{"formula": "BaO", "sg": "P6₃/m", "xc": "r2SCAN", "remark": "without LO-TO splitting", "highest phonon wavenumber at q = 0 (without LO–TO splitting) [cm⁻¹]": 405, "measured": "BaO (Fm-3m): highest zone-centre phonon = 146 cm⁻¹ (infrared TO mode)"}
{"formula": "Y₂O₂Te", "sg": "I4/mmm", "case": "pressure: 5 GPa", "xc": "PBEsol", "calculated minimum direct band gap [eV]": 2.260}
{"formula": "HfZrZn", "sg": "P6₃/mmc", "xc": "PBEsol", "elastic modulus C33 [GPa]": 180.4, "elastic modulus C44 [GPa]": 50.64, "isotropically averaged Drude plasma energy [eV]": 3.801, "ab-plane unscreened plasma frequency [eV]": 3.547, "c-axis Drude plasma frequency [eV]": 4.265, "direction-averaged ρλ [10⁻¹⁶ Ω m²]": 11.18}
{"formula": "SbTe₅", "sg": "P2/m", "case": "(001)-plane biaxial strain: +3%, cell clamped out of plane", "xc": "PBEsol", "softest optical mode frequency at q = 0 (negative if unstable) [cm⁻¹]": -31.21}
{"formula": "AuAgIn", "sg": "F-43m", "xc": "PBEsol", "elastic modulus C44 [GPa]": 1.88, "VRH Poisson's ratio": 0.490, "polycrystalline longitudinal elastic wave velocity v_l [km s⁻¹]": 2.901, "polycrystalline shear wave velocity [km s⁻¹]": 0.400, "θ_D^el [K]": 48.94}
{"formula": "L10 CoPt", "sg": "P4/mmm", "case": "+2.4% uniaxial strain along [110], other dimensions held", "xc": "PBEsol", "average DOS within approximately ±0.2 eV of the Fermi level [states/eV per atom]": 1.160, "mean Fermi velocity ⟨v_F⟩ [10⁵ m/s]": 3.741, "spin polarization P close to the Fermi level [%]": -63.97, "maximum local spin moment [μ_B]": 1.907, "E_strain [meV/atom]": 8.489, "σ_uniaxial (tensile > 0) [GPa]": 8.350, "measured": "CoPt (P4/mmm): ordered moment = 1.7 μB (for Co, on a powder)"}
{"formula": "Pb₂ZrNbO₆", "sg": "R3m", "xc": "r2SCAN", "a-axis lattice constant [Å]": 5.813, "unit cell dimension c [Å]": 14.43, "crystallographic density D_x [g/cm3]": 8.192, "⟨d_NN⟩ [Å]": 2.133}
{"formula": "tetragonal CaWO₄", "xc": "vdW-DF-cx", "softest optical mode frequency at q = 0 (negative if unstable) [cm⁻¹]": 75.35}
{"formula": "ScGaN₂", "sg": "R3̄m", "case": "uniaxial strain ∥ [0001]: -2%", "xc": "TM", "mean atomic volume [Å³/atom]": 10.3}
{"formula": "GdVO₄", "sg": "P2/c", "case": "at the lattice parameters of GdTaO₄", "xc": "r2SCAN", "maximum local spin moment [μ_B]": 6.940}
{"formula": "Sc₂AsTe", "sg": "C2/m", "xc": "r2SCAN", "mean atomic volume [Å³/atom]": 22.9}
{"formula": "Al₄In₃Ga", "sg": "P4/mmm", "xc": "PET-OMat-S (machine-learned potential)", "remark": "doubtful: it relaxed to a cell whose proportions differ from the given one's by over 8%; without LO-TO splitting", "highest phonon wavenumber at q = 0 (without LO–TO splitting) [cm⁻¹]": 207}
{"formula": "HfZr₃O", "sg": "Pm3̄m", "xc": "TM", "average DOS within approximately ±0.2 eV of the Fermi level [states/eV per atom]": 0.743}
{"formula": "Cd4Zn3S5Te2", "sg": "R3m", "case": "at 4.5 GPa", "xc": "Stillinger-Weber (force field)", "mean atomic volume [Å³/atom]": 23.5}
{"formula": "NbZn2Ga", "sg": "P4/mmm", "case": "-0.75% uniaxial strain along [100]", "xc": "LDA", "average DOS within approximately ±0.2 eV of the Fermi level [states/eV per atom]": 0.218, "mean Fermi velocity ⟨v_F⟩ [10⁵ m/s]": 7.333}
{"formula": "Ti4InN2S", "sg": "P-6m2", "xc": "r²SCAN+rVV10", "calculated band gap [eV]": 0.00}
{"formula": "In2B2PSbAs2", "sg": "Pm", "xc": "r2SCAN", "mean atomic volume [Å³/atom]": 20.8}
{"formula": "Ca₃As₂P", "sg": "P6̄2m", "case": "uniaxial strain ∥ [0001]: -0.75%", "xc": "SevenNet-0 (machine-learned potential)", "remark": "without LO-TO splitting", "highest phonon wavenumber at q = 0 (without LO–TO splitting) [cm⁻¹]": 396}
{"formula": "ScZrN₂", "sg": "P4/mmm", "xc": "optB88-vdW", "remark": "without LO-TO splitting", "highest phonon wavenumber at q = 0 (without LO–TO splitting) [cm⁻¹]": 495}
{"formula": "Ni₃PdIn₈", "sg": "Pm3̄m", "xc": "SCAN+rVV10", "remark": "doubtful", "average DOS within approximately ±0.4 eV of the Fermi level [states/eV per atom]": 0.375}
{"formula": "Ba2AgAuO4", "sg": "C2/m", "xc": "CAM-B3LYP", "θ_D^el [K]": 239.8}
{"formula": "HfTiBS", "sg": "P3̄m1", "xc": "MACE-MPA-0 (machine-learned potential)", "mean atomic volume [Å³/atom]": 14.7}
{"formula": "TiCo4Au", "sg": "F-43m", "xc": "PBEsol", "remark": "doubtful", "ΔE_f [eV atom⁻¹]": -0.17}
{"formula": "InAl₂P₃", "sg": "Immm", "xc": "LDA", "mean atomic volume [Å³/atom]": 17.2}
{"formula": "CuZnBi", "sg": "F4̄3m", "xc": "HSE06", "calculated band gap [eV]": 0.00}
{"formula": "BeMg3SeTeS2", "sg": "Cm", "case": "+1.6% uniaxial strain along [010], other dimensions held", "xc": "r2SCAN", "⟨d_NN⟩ [Å]": 2.357, "shortest Te–neighbor distance in the first coordination shell [Å]": 2.508, "largest Te–ligand distance in the first coordination shell [Å]": 2.804}
{"formula": "GaBiIn2S6", "sg": "Cm", "xc": "MACE-MPA-0+D3(BJ) (machine-learned potential)", "ΔE_f [eV atom⁻¹]": -0.58}
{"formula": "LiZnPO₄", "sg": "I4̄", "xc": "PBEsol", "remark": "without LO-TO splitting", "highest phonon wavenumber at q = 0 (without LO–TO splitting) [cm⁻¹]": 1001}
{"formula": "KGaSe₂", "sg": "I4̄2d", "xc": "B1WC", "calculated minimum direct band gap [eV]": 2.785}
{"formula": "CdHg₃Te₄", "sg": "Amm2", "xc": "PBEsol", "mean separation ⟨d⟩ between mercury and its 4 closest neighbors [Å]": 2.830}
{"formula": "A15 Cr₃Si", "case": "ε_biax = -3.6% in the (001) plane", "xc": "PET-OMat-S (machine-learned potential)", "remark": "without LO-TO splitting", "highest phonon wavenumber at q = 0 (without LO–TO splitting) [cm⁻¹]": 483}
{"formula": "NaSr₂AcTe₄", "sg": "P2/m", "xc": "DSH", "calculated band gap [eV]": 2.30}